formula, space group, system, functional, remark, electron work function [eV], experimental value
H4Li4Rh, I4/m, "(0 0 1) slab, film thickness 8.0 Å", PBE, -, 3.05, -
N2TaW, P-6m2, "(11-20) slab, film thickness 8.7 Å", LDA, -, 4.44, -
Se4SnTa, P2/m, "two-dimensional structure, layer number N = 1", r2SCAN+rVV10, -, 5.39, -
Co, Fd-3m, "(0 0 1) slab, film thickness 6.0 Å", PBE, -, 4.33, Co (phase not stated): work function = 5 eV (clean surface in vacuum)
Mo2Ta, Fmmm, "(1 1 0) slab, film thickness 6.6 Å", AM05, -, 3.44, -
C, -, "F(C) defect in a sheet, 1 of 32 replaced", LDA, -, 5.10, -
MoNbS4, -, "As(S) defect (next to 2 Mo and 1 Nb) in a sheet, 4.17% As-doped", PBEsol, -, 6.01, -
face-centered cubic Cu, -, "(1 1 1) slab, film thickness 8.4 Å", PBE+D3, -, 4.81, "work function = 4.94 eV (fcc, (111) face, photoemission spectral width with He I)"
IrSi2Ta, Pmn2_1, "(0 1 0) slab, film thickness 11.2 Å", revPBE, -, 4.03, -
HfN2W, P-6m2, "(11-20) slab, film thickness 4.4 Å", PBE, -, 4.01, -
Ge2MoSi2W, P4mm, "(1 1 0) slab, film thickness 7.0 Å", PBE, -, 4.31, -
Pb2Si, Imm2, "(0 1 0) slab, film thickness 13.9 Å", MS2, "doubtful: the cells may differ in a second way, such as a distortion that only some of them made, so their differences needn't come from the stated change", 3.79, -